Computed values

Calculations on Ba3MgCd3Au4 (#8) with SevenNet-0 (machine-learned potential) yield a V/N of 28.3 Å3/atom.
With MACE-MPA-0 (machine-learned potential), we obtain for SnGe2Si2 (#12) a V/N of 24.2 Å3/atom.
Calculations on MnCo8 (#139) with PET-OMat-S (machine-learned potential) yield a V/N of 11.1 Å3/atom.
Calculations on CuAg3Nb4O12 (#1) with GGA-PBEsol yield a V/N of 11.7 Å3/atom.
With PET-OMat-S (machine-learned potential), we obtain for Zr6CuGe2 (#189) a V/N of 20.0 Å3/atom.
Calculations on Cs2HfCl5I (I4mm) with HSE yield a V/N of 36.5 Å3/atom.
Calculations on CaP (calcium monophosphide) (#189) with r²SCAN yield a V/N of 24.2 Å3/atom.
Calculations on AcOH (#166) with GGA-PBEsol yield a V/N of 17.2 Å3/atom.
With r²SCAN, we obtain for In4AlGa3N2As6 (#8) a V/N of 21.9 Å3/atom.
With r²SCAN, we obtain for Pd8AgGa2 (#12) a V/N of 15.0 Å3/atom.
With r2SCAN+rVV10, we obtain for LaCoC (#14) a V/N of 15.4 Å3/atom.
Calculations on ZrAu2Al (#225) with EAM (force field) yield a V/N of 19.4 Å3/atom.
Calculations on InAl2NP2 (#44) with r²SCAN yield a V/N of 18.3 Å3/atom.
With rVV10, we obtain for NbPtS3Te (#6) a V/N of 21.5 Å3/atom.
Calculations on WMoSiGe3 (#8) with GGA-PBEsol yield a V/N of 14.5 Å3/atom.
Calculations on Pt6AuCu5 (#71) with EAM (force field) yield a V/N of 13.4 Å3/atom.
With GGA-PBEsol, we obtain for Ni2Cu4Sn7Sb (Pm) a V/N of 19.2 Å3/atom.
With GGA-PBEsol, we obtain for Fe5Si3 (#229) a V/N of 10.3 Å3/atom. In experiments on Fe5Si3 (P63/mcm), the volume is 11.58 Å³/atom (diffraction).
Calculations on CoNiAgSb4 (C2/m) with MACE-MPA-0 (machine-learned potential) yield a V/N of 21.1 Å3/atom.
Calculations on Sr2Ag4TeS3 (#38) with GGA-PBEsol (remark: doubtful: it relaxed to a cell whose proportions differ from the given one's by over 8%) yield a V/N of 22.1 Å3/atom.
Calculations on Rb3K2CuP2 (#166) with WC yield a V/N of 30.1 Å3/atom.
Calculations on AlInGe2O7 (#74) with MACE-MPA-0 (machine-learned potential) yield a V/N of 10.2 Å3/atom.
With PBEsol+D3(BJ), we obtain for Mg3CuAl3Ge2 (#189) a V/N of 16.5 Å3/atom.
Calculations on D019 WCo3 (#194) with r²SCAN yield a V/N of 11.4 Å3/atom. Experiment gives WCo3 (P63/mmc) a volume of 11.69 Å³/atom (diffraction).
With PET-OMAD-S (machine-learned potential), we obtain for Ba4In2Te5Se3 (P1) a V/N of 34.3 Å3/atom.
With r2SCAN+D3(BJ), we obtain for Pt2PdSe6 (P-31m) a V/N of 20.3 Å3/atom.
With SevenNet-0 (machine-learned potential), we obtain for La3UAs4 (Pm-3m) a V/N of 28.3 Å3/atom.
Calculations on HfTaNb4B8 (C2/m) with GGA-PBEsol yield a V/N of 10.4 Å3/atom.
Calculations on GaAlBAs2P (#5) with HSE yield a V/N of 18.7 Å3/atom.
Calculations on Rb3NbS2Te2 (Fmm2) with r²SCAN yield a V/N of 39.1 Å3/atom.
Calculations on Li2MgSnS4 (#7) with GGA-PBEsol yield a V/N of 22.1 Å3/atom.
With BEEF-vdW, we obtain for RbAgBr3 (#87) a V/N of 34.2 Å3/atom.